Mn-Fe-Pd-Ni compound MnFePd$_{3}$Ni$_{3}$ (Amm2), (001) biaxial strain, ε = +1.5% | PET-OMat-S (machine-learned potential) | volume 13 Å³/atom
niobium tungsten oxide NbWO$_{4}$ (Cmmm), uniaxial strain ε = +1.5% along [100] | PET-OMAD-S (machine-learned potential) | volume 11 Å³/atom
Au-Cu-Sn compound Au$_{3}$Cu$_{3}$Sn$_{2}$ (R$\bar{3}$m) | PBE | volume 17 Å³/atom
barium aluminum silicide Ba$_{3}$Al$_{2}$Si$_{2}$ (Immm), (001) biaxial strain, ε = -1% | PBEsol | volume 30 Å³/atom; vs experiment: unstrained Ba3Al2Si2 (Immm): volume 29.86 Å³/atom (diffraction)